Calculated properties

C15 NbCo2 (Fd-3m), [111] axis strained uniaxially by +3% by SevenNet-0 (machine-learned potential) -> lowest optical phonon at the zone centre (negative if imaginary) 43.21 cm⁻¹
La-Pt-Cu-Zn compound La2PtCuZn4 (Amm2) by PBEsol -> bulk modulus 85 GPa
LiOsF6 (R-3) by r2SCAN+SOC -> largest spin moment on one atom 2.209 μB, largest orbital moment on one atom, in size 0.110 μB
Sr-Pt-In compound Sr2Pt2In (Immm) by r2SCAN -> volume 25 Å³ per atom [expt.: Sr2Pt2In (C2/c): volume = 24.86 Å³/atom (diffraction)]
CdSiF6 (R-3), biaxial ε∥ = +2%, (10-10) plane by HSE06+BSE -> binding energy of the lowest direct exciton 1.640 eV, energy of the lowest bright exciton 6.201 eV, refractive index at 589 nm with excitons 1.457
La2AgAu (R3m) by r2SCAN -> energy of formation -0.4 eV per atom
InAl2P2N (I-4m2) by LDA -> hole mass (harmonic mean over directions) 0.199 m_e, shear modulus (Hill average) 47.43 GPa, Young's modulus (Hill average) 123.0 GPa, elastic constant C11 184.5 GPa, elastic constant C12 65.23 GPa
Co-Ag-Al compound Co2AgAl2 (C2/m) by r2SCAN (remark: doubtful) -> volume 14 Å³ per atom
Y-Au-Mg compound YAu2Mg2 (I4/mmm) by MS-B86bl -> density of states within about 0.2 eV of the Fermi level 0.511 states/eV per atom
CaSnP2O8 (C2/m) by HSE06 -> theoretical band gap 5.5 eV
HfW2SiC4 (P3m1) by r2SCAN -> density of states within about 0.2 eV of the Fermi level 0.197 states/eV per atom
Ta-Cr-Ir compound Ta2CrIr (P4/mmm), biaxial ε∥ = -3.6%, (001) plane by PBEsol -> density of states within about 0.2 eV of the Fermi level 0.641 states/eV per atom, mean Fermi velocity 3.578 10⁵ m/s, energy relative to the unstrained cell 25.98 meV/atom, mean in-plane stress, positive in tension -8.880 GPa
cesium potassium telluride (Cs3KTe2) (P-4m2) by r2SCAN -> mean electron mass 0.33 electron masses
YCd2SbO6 (R3) by r2SCAN -> volume 13 Å³ per atom
TiGe2O6 (P-31m), in the TiSn2O6 lattice by LDA -> theoretical band gap 1.3 eV
half-Heusler ZrRhSb by r2SCAN -> static permittivity 22
Rh-Ru-Al compound RhRuAl2 (Fm-3m), in the RhCoAl2 lattice by HSE06 -> density of states within about 0.2 eV of the Fermi level 0.184 states/eV per atom, mean Fermi velocity 12.03 10⁵ m/s
CuHg2AlSeS3 (Cm) by r2SCAN (remark: doubtful) -> hole mass (harmonic mean over directions) 0.327 m_e
strontium yttrium telluride (SrY2Te4) (P2/m) by r2SCAN -> volume 37 Å³ per atom
MoPt3 (Pmmn), +1.6% biaxial strain in the (100) plane, other dimensions held by PET-OMat-S (machine-learned potential) (remark: without LO-TO splitting) -> top optical phonon 175 cm⁻¹
CsNaMg2As2 (P4mm) by r2SCAN -> mean electron mass 0.18 electron masses
Zr6Si2Al (P-62m), in the Zr6Ga2Al lattice by PBEsol -> density of states within about 0.2 eV of the Fermi level 1.111 states/eV per atom
1T-niobium ditelluride, pressure: 2 GPa by optB88-vdW -> density of states within about 0.2 eV of the Fermi level 0.698 states/eV per atom, mean Fermi velocity 4.127 10⁵ m/s
Ni-Rh compound Ni3Rh (Pm-3m) by optPBE-vdW -> volume 12 Å³ per atom